Computed values

[SevenNet-0 (machine-learned potential)] LaVO3 (Pnma), -0.5% biaxial strain in the (001) plane: volume = 13 Å^3/atom; vs experiment: unstrained LaVO3 (Pnma): volume 12.08 Å³/atom (diffraction)
[GW (G0W0 from PBE)] ordered TlCl₀.₅Br₀.₅ (P4/mmm): calculated lowest direct bandgap = 3.273 eV
[revPBE] rutile ZnF₂ (P4₂/mnm): volume = 13 Å^3/atom; vs experiment: volume 11.56 Å³/atom (diffraction)
[PET-MAD-S 1.6 (machine-learned potential)] OsGe (osmium germanide) (P2₁3), keeping the OsSi lattice (remark: without LO-TO splitting): maximum zone-center phonon frequency (no LO-TO splitting) = 334 1/cm